Calculated properties

1. trigonal Ca2In2S5 [P-3m1]: G0W0 with spin-orbit coupling computed VBM–CBM gap 2.19 eV
2. orthorhombic HPSr [Pnma]: HSE06 computed VBM–CBM gap 1.47 eV
3. Sb24BAs7S48 [Cm]: HSE06 computed VBM–CBM gap 1.60 eV
4. tetragonal BF4Ga [I-42m]: HSE06 computed VBM–CBM gap 5.95 eV
5. monoclinic AgLi12Pa3Se16 [C2]: HSE06 computed VBM–CBM gap 0.60 eV
6. rhombohedral Ge3Te4 [R-3m]: optB88-vdW computed VBM–CBM gap 0.00 eV
7. rhombohedral BrF2Nd [R-3m]: DD-r²SCANH (remark: 4f levels left out) computed VBM–CBM gap 7.76 eV
8. triclinic BiO22Sr4V6Zr [P1]: HSE06 computed VBM–CBM gap 1.99 eV
9. tetragonal Ag4GeIn4Te16Zn7 [I-4]: HSEsol computed VBM–CBM gap 0.67 eV
10. monoclinic CrKO7V2 [P2/c]: r²SCAN+U computed VBM–CBM gap 1.86 eV
11. tetragonal N2SrTi [P4/nmm]: DD-RSH-CAM with spin-orbit coupling computed VBM–CBM gap 2.34 eV [observed: band gap 1.63 eV (polycrystal, optical absorption edge)]
12. tetragonal AuBe7Mg8P32Si16 [I-4]: r²SCAN computed VBM–CBM gap 0.00 eV
13. orthorhombic As5RbSr2 [Cmc21]: HSE06 computed VBM–CBM gap 1.04 eV
14. Ti3Zn [P63/mmc]: r²SCAN computed VBM–CBM gap 0.00 eV
15. triclinic Mo4O48P7SbZr8 [P1]: HSE06 computed VBM–CBM gap 4.81 eV
16. CuCd2GaSe2S2 [Cm]: HSE06 computed VBM–CBM gap 0.77 eV